DFT results

At the r2SCAN+D3(BJ) level, AuAlS2 (space group R-3m) shows a lattice constant a of 3.508 Å, a lattice constant c of 21.38 Å, a density of 6.301 g/cm³, a mean distance to the nearest neighbour of 2.317 Å and a shortest distance from Au to another atom of 2.292 Å.

According to HISS+SOC, BaSrZnCd3Al2Si2 (space group P1) has a calculated band gap of 0.0 eV.

According to r²SCAN, CaTlInBr4 (space group Cm) has a volume of 35 Å³/atom.

According to r2SCAN+rVV10, CdPtAgAu5 (space group Immm) (remark: doubtful: it includes the strain energy of another functional's geometry) has a formation energy of -0.1 eV/atom.

At the MEAM (force field) level, CoPd5 (space group P-62m) ((10-10) in-plane biaxial strain of +2.25%, no out-of-plane cell relaxation) shows an energy relative to the unstrained cell of 21.03 meV/atom and a mean in-plane stress, positive in tension of 10.01 GPa.

According to r²SCAN, CoAu3 (space group R-3m) has a density of states within about 0.2 eV of the Fermi level of 0.472 states/eV per atom, a mean Fermi velocity of 6.255 10⁵ m/s, a spin polarisation near the Fermi level of -43.22 % and a largest spin moment on one atom of 2.144 μB.

At the MS2 level, Ca4H3F5 (space group P-43m) (remark: doubtful) shows an electron effective mass of 1.69 m_e.

According to rVV10, Sc2ZnIn (space group Fm-3m) has a density of states within about 0.2 eV of the Fermi level of 0.844 states/eV per atom and a mean Fermi velocity of 2.554 10⁵ m/s.

According to HSE, SiSn (space group Pmma) (under biaxial strain of +3.6% in the (001) plane) has a calculated smallest direct gap of 0.186 eV, an energy relative to the unstrained cell of 23.93 meV/atom and a mean in-plane stress, positive in tension of 3.742 GPa.

According to PET-OMat-S (machine-learned potential), K2CaHfS4 (space group P2/m) has a formation energy of -1.7 eV/atom.

According to TM, NaRhSe2 (space group R-3m) has a formation energy of -0.7 eV/atom.

According to PET-MAD-S 1.6 (machine-learned potential), NaBa2TlI6 (space group R3) has a volume of 49 Å³/atom.

At the GGA-PBEsol level, TiTaAgAl5 (space group P4/mmm) shows a calculated band gap of 0.0 eV.

According to GGA-PBEsol, BaCu2P2 (space group I4/mmm) has a formation energy of -0.6 eV/atom.

At the SevenNet-0 (machine-learned potential) level, Ti2CoIr3 (space group R-3m) shows a volume of 15 Å³/atom.

According to mBEEF, TaAlPt4 (space group F-43m) has a volume of 16 Å³/atom.

At the DFT-LDA level, RbK2LaBr6 (space group R3) (under biaxial strain of -0.5% in the (0001) plane) shows a volume of 37 Å³/atom.

At the HISS+SOC level, rock-salt HfC (space group Fm-3m) (under biaxial strain of +2% in the (111) plane) shows a density of states within about 0.2 eV of the Fermi level of 0.092 states/eV per atom, an energy relative to the unstrained cell of 17.81 meV/atom and a mean in-plane stress, positive in tension of 11.23 GPa.

At the DFT-LDA level, Zr2N2O (space group I4/mmm) (remark: doubtful) shows an electron effective mass of 0.32 m_e.

According to GGA-PBEsol, ZrAu (space group Pmma) has a resistivity at 300 K of 38 μΩ cm.

At the r²SCAN level, Mg4CuAg3Al4 (space group P2/m) shows a density of 4.702 g/cm³, a mean distance to the nearest neighbour of 2.719 Å, a lattice constant a of 5.414 Å, a lattice constant b of 5.298 Å, a lattice constant c of 7.293 Å and a β of the conventional cell of 91.16 °.

According to SOGGA, TaZr3 (space group Pmm2) has a density of states within about 0.2 eV of the Fermi level of 1.122 states/eV per atom and a mean Fermi velocity of 3.416 10⁵ m/s.

At the HISS level, α′-Ag3In (space group Pm-3m) (+1% uniaxial strain along [111], other dimensions held) shows a calculated band gap of 0.0 eV.

According to SevenNet-0 (machine-learned potential), Cu2SiTe3 (space group Cmc21) has a lowest optical phonon at the zone centre (negative if imaginary) of 24.49 cm⁻¹.

According to LC-ωPBE, CuAu-ordered CuInS2 (under biaxial strain of +3% in the (110) plane) has a volume of 21 Å³/atom. Experiment gives unstrained CuInS2 (I-42d) a volume of 21.22 Å³/atom (diffraction).

At the BEEF-vdW level, TaNbPt2 (space group C2/m) shows a calculated band gap of 0.0 eV.

According to HSE, NaLuO2 (space group R3m) (on the lattice of NaScO2) has a calculated smallest direct gap of 6.097 eV.

At the GGA-PBEsol level, AlInSSe2 (space group Cc) shows a volume of 26 Å³/atom.

At the HSE level, InAl2PBi2 (space group P3m1) (on the lattice of InAl2PSb2) shows a density of states within about 0.2 eV of the Fermi level of 0.049 states/eV per atom.

At the HSE06+D3(BJ) level, MoWSe4 (space group P-6m2) shows a calculated smallest direct gap of 1.861 eV. As measured, MoWSe4 (alloy, P63/mmc) has a smallest direct gap of 1.56 eV (optical absorption at room temperature).

According to PBEsol+D3, Sr4Sb2O (space group I4mm) (remark: doubtful) has a formation energy of -1.8 eV/atom.

At the GGA-PBEsol level, Cu2HgTiSSe3 (space group Cm) (applied [001]–[010] shear of +1.5%) shows an energy relative to the unstrained cell of 0.191 meV/atom and a shear stress of 0.185 GPa.